First-principles data

MACE-MPA-0 (machine-learned potential) predicts that pseudowollastonite-type SrSiO3 ((010) biaxial strain, ε = -1%) has a volume of 15.3 Å³/atom. As measured, unstrained SrSiO3 (C2/c) has a volume of 14.87 Å³/atom (293 K, diffraction).

PBEsol predicts that orthorhombic MgCdSe2 [Amm2] ((100) biaxial strain, ε = -0.5%) has an onset of strong absorption (10 per μm) of 2.803 eV, a reflectance at 589 nm of 21.84 %, a refractive index at 589 nm of 2.737, an extinction coefficient at 589 nm of 0.207, a refractive index at 193 nm of 2.355 and an extinction coefficient at 193 nm of 1.986.